According to PET-OMat-S (machine-learned potential), ordered PbSi0.25Ge1.75 (space group #156) has a formation energy of 0.2 eV/atom.
According to PBE+D3(BJ), neutral S on the Se site in NbSSe (space group #187) (24 atoms/cell) (remark: doubtful) has a density of states within about 0.4 eV of the Fermi level of 0.697 states/eV per atom.
At the PET-OMAD-S (machine-learned potential) level, In2GaAlSb2As2 (space group Cm) shows a formation energy of -0.2 eV/atom.
According to TPSS, BiS2(001) surface (space group #12) (13.2 Å thick film) has an electron affinity of 3.7 eV.
According to r2SCAN meta-GGA, V2WTa3C6 (space group #174) has a calculated band gap of 0.0 eV.
According to LDA+U, the (110) surface of ZnTe (space group F-43m) (6.4 Å film) has a calculated band gap of 1.6 eV. As measured, bulk ZnTe (F-43m) has a band gap of 2.3 eV (bulk).
At the DFT-LDA level, Mg2ZnO3 (space group #11) shows a shortest distance between two atoms of 2.070 Å.
According to r2SCAN meta-GGA, Hf2CSi(100) surface (space group #44) (4.6 Å thick film) has a mean distance to the nearest neighbour of 2.173 Å, a distance between the film's outermost nuclei of 3.447 Å and a shortest distance between two atoms of 1.931 Å.
At the DFT-LDA level, ordered PtGe0.5Si0.5(010) surface (space group #11) (3.6 Å thick film) shows a work function of 5.0 eV.
According to DFT (PBE), a sheet of ordered BiSbSeS0.5Te1.5 has a mean distance to the nearest neighbour of 2.876 Å, a height between the outermost atoms of 7.344 Å, a lattice constant a of 4.238 Å, a lattice constant b of 7.341 Å, a mean distance from Se to its 3 nearest neighbours of 2.966 Å and a mean distance from S to its 3 nearest neighbours of 2.738 Å.
At the DFT (PBEsol) level, HfN(10-10) surface (space group #194) (10.8 Å thick film) shows a mean distance to the nearest neighbour of 2.210 Å, a distance between the film's outermost nuclei of 9.505 Å and a shortest distance between two atoms of 2.166 Å.
According to r2SCAN meta-GGA, neutral B on the Al site (site 3 of 3) in B2Al3P4As (space group #160) (40 atoms/cell) has a calculated widest gap near the Fermi level of 0.536 eV and a calculated gap between filled and empty levels of 0.536 eV.
According to PBE+D3(BJ), ordered WS0.5Se1.5 (space group #187) has a calculated widest gap near the Fermi level of 0.616 eV and a calculated gap between filled and empty levels of 0.616 eV.
At the PW91 level, Cd2ZnTe3 (space group #156) shows a calculated band gap of 0.8 eV.
According to DFT (PBEsol), BaLu2Zr(11-20) surface (space group #187) (3.5 Å thick film) has a density of states within about 0.2 eV of the Fermi level of 1.977 states/eV per atom.
According to DFT-LDA, bcc Fe has a density of states within about 0.4 eV of the Fermi level of 0.918 states/eV per atom.
At the r2SCAN+rVV10 level, ScInO3 (space group R-3) shows a hole mass (harmonic mean over directions) of 1.836 m_e, a shear modulus (Hill average) of 77.96 GPa, a Young's modulus (Hill average) of 205.4 GPa, an elastic constant C11 of 318.7 GPa and an elastic constant C12 of 164.3 GPa.
According to r2SCAN meta-GGA, K2WO4 (space group #12) has a calculated widest gap near the Fermi level of 5.240 eV and a calculated gap between filled and empty levels of 5.240 eV.
At the PBE+D3(BJ) level, ordered In0.5Ga0.5AlO3 (space group #146) shows a mean electron effective mass of 0.28 m_e.
According to PBEsol+D3(BJ), LiMgN(101) surface (space group #131) (11.5 Å thick film) (remark: doubtful: it includes the strain energy of another functional's geometry) has a surface energy of 1.4 J/m2.
According to r2SCAN+rVV10, NiRu (space group #123) has a density of states within about 0.2 eV of the Fermi level of 1.158 states/eV per atom and a mean Fermi velocity of 4.349 10⁵ m/s.
According to r2SCAN meta-GGA, the (11-20) surface of AlB2-type LuB2 (space group P6/mmm) (9.6 Å film) has a surface energy of 2.6 J/m2.
According to PBEsol+D3(BJ), a neutral Na vacancy (site 3 of 4) in Na6AsPS8 (space group #81) (32-atom cell, μi = μi(pure element)) (remark: doubtful: it includes the strain energy of another functional's geometry) has a formation energy of 3.3 eV.
At the r2SCAN meta-GGA level, VCoSi (space group #216) shows a mean electron effective mass of 0.38 m_e.
According to DFT (PBEsol), the (111) surface of Ni3Ga (space group Pm-3m) (8.1 Å film) (remark: doubtful) has a net magnetic moment of 0.2 μB/atom.
At the DFT (PBE) level, TiNbN2(001) surface (space group #141) (6.4 Å thick film) shows a work function of 2.6 eV.
According to DFT (PBE), ilmenite-type ZnSiO3 has a volume of 9 Å³/atom. Experimentally, ZnSiO3 (C2/c) has a volume of 11.05 Å³/atom (diffraction).
At the WC level, Ru3Pt (space group #44) shows a density of states within about 0.4 eV of the Fermi level of 1.113 states/eV per atom.
At the HSE06@PBE level, neutral S on the Se site (site 3 of 5) in Cd6SSe5 (space group #156) (36 atoms/cell) shows a calculated widest gap near the Fermi level of 1.468 eV and a calculated gap between filled and empty levels of 1.468 eV.
At the MACE-MPA-0 (machine-learned potential) level, MgCdZnO3 (space group #156) shows a shear modulus (Hill average) of 32.48 GPa, a Young's modulus (Hill average) of 87.83 GPa, an elastic constant C11 of 150.8 GPa, an elastic constant C12 of 69.62 GPa, an elastic constant C13 of 66.41 GPa and an elastic constant C33 of 188.3 GPa.
At the PET-MAD-S 1.6 (machine-learned potential) level, Nb2MoN3 (space group #63) shows a volume of 10 Å³/atom.
At the PBE+D4 level, KO3Br(11-20) surface (space group #160) (5.9 Å thick film) shows an electron affinity of 2.4 eV.